Crystal  Symmetry  Method  Remark  Result  measured
DyH2I  R-3m  HSE06  4f levels left out  calculated direct band gap 2.68 eV; calculated band gap including spin-orbit coupling 2.24 eV  -
Li2ZnGeO4  Pc  HSE06  -  calculated direct band gap 5.09 eV; calculated band gap including spin-orbit coupling 5.09 eV  -
YMoO3  Pnma  r2SCAN+U+rVV10  -  calculated direct band gap 3.10 eV  -
Ag2HgGeS4  Pc  HSE06  -  calculated direct band gap 1.53 eV; calculated band gap including spin-orbit coupling 1.52 eV  -
La2Hf2O7  P21/c  HSE06  -  calculated direct band gap 5.30 eV  -
Sn2OF5  C2/m  HSE06  -  calculated direct band gap 3.89 eV; calculated band gap including spin-orbit coupling 3.27 eV  -
Cs2GeSe4  C2/m  HSE06  -  calculated direct band gap 2.66 eV  -
Ga2TeSe  P-6m2  HSE06  -  calculated direct band gap 0.98 eV; calculated band gap including spin-orbit coupling 0.85 eV  GaTe0.5Se0.5 (alloy, monoclinic, C2/m): band gap = 1.8 eV (nanostructure, photoluminescence)
matlockite-type PbBrF  -  HSE06+D3  -  calculated direct band gap 3.54 eV; calculated band gap including spin-orbit coupling 3.21 eV; density 7.86 g/cm^3; E_compound − E_competing phases -39 meV per atom  -
Cd3BeSe4  P-43m  HSE06  -  calculated direct band gap 2.12 eV; calculated band gap including spin-orbit coupling 1.98 eV  -
CdBeTe2  I-42d  HSE06+D3  -  calculated direct band gap 2.67 eV; calculated band gap including spin-orbit coupling 2.35 eV; density 5.89 g/cm^3; E_compound − E_competing phases 18 meV per atom  -
ZnAu2SnTeS3  Cm  HSE06  -  calculated direct band gap 0.28 eV  -
TmBiTe3  R3m  HSE06  4f levels left out  calculated direct band gap 1.47 eV  -
TeSe2O6  P21/c  HSE06  -  calculated direct band gap 2.97 eV; calculated band gap including spin-orbit coupling 2.62 eV  -
BiScTe3  R3m  HSE06  -  calculated direct band gap 1.45 eV; calculated band gap including spin-orbit coupling 0.00 eV  -
weberite-type La3TaO7  Cmcm  HSE06  -  calculated direct band gap 5.08 eV; calculated band gap including spin-orbit coupling 4.97 eV  band gap = 4.6 eV (orthorhombic weberite)
Hf2MoO6  P-1  HSE06  -  calculated direct band gap 1.84 eV  -
Na2NiVF7  Imma  HSE06  -  calculated direct band gap 3.65 eV; density 3.42 g/cm^3; E_compound − E_competing phases 1 meV per atom  -
Ba3Dy4O9  R32  HSE06  4f levels left out  calculated direct band gap 4.72 eV  -
AgBi3S5  C2/m  HSE06  -  calculated direct band gap 1.12 eV; calculated band gap including spin-orbit coupling 0.60 eV  band gap = 0.6 eV (polycrystal, 295 K, diffuse reflectance absorption edge)
wolframite-type FeNbO4  -  HSE06  -  calculated direct band gap 3.63 eV; density 5.44 g/cm^3; E_compound − E_competing phases 23 meV per atom  optical gap = 2.04 eV (monoclinic, powder, diffuse reflectance)
MgIn2N2  R-3m  HSE06  -  calculated direct band gap 1.19 eV  -
ScIn3S6  R3  HSE06  -  calculated direct band gap 2.51 eV; calculated band gap including spin-orbit coupling 2.36 eV  -
3R-CuAlO2  -  HSE06  -  calculated direct band gap 3.99 eV; density 5.11 g/cm^3; E_compound − E_competing phases -35 meV per atom  density = 5.104 g/cm³ (rhombohedral, X-ray)
orthorhombic MgGeN2  Pna21  HSE06  -  calculated direct band gap 4.15 eV; calculated band gap including spin-orbit coupling 4.15 eV  MgGeN2 (Pna21): band gap = 4.28 eV (film, optical transmittance)
InNbO3  R-3  HSE06  -  calculated direct band gap 2.75 eV; calculated band gap including spin-orbit coupling 2.23 eV; density 4.46 g/cm^3; E_compound − E_competing phases 53 meV per atom  -
RbCuTe3  P-1  HSE06  -  calculated direct band gap 0.74 eV; calculated band gap including spin-orbit coupling 0.55 eV  -
Sr5Ta4O15  P-3m1  HSE06  -  calculated direct band gap 4.48 eV  band gap = 4.75 eV (hexagonal, powder)
alpha-AgGaO2  R-3m  HSE06  -  calculated direct band gap 3.47 eV  AgGaO2 (Pna21): band gap = 2.2 eV (powder)
Sr16Sc15InO40  Cm  HSE06  -  calculated direct band gap 5.37 eV; calculated band gap including spin-orbit coupling 5.35 eV  -
InGa3N4  Cm  HSE06  -  calculated direct band gap 2.21 eV; density 6.39 g/cm^3; E_compound − E_competing phases 72 meV per atom  InGa3N4 (alloy, P63mc): band gap = 2.55 eV (film, 105 nm, 295 K, optical transmission)
CdAs2  I4122  HSE06  -  calculated direct band gap 1.50 eV  -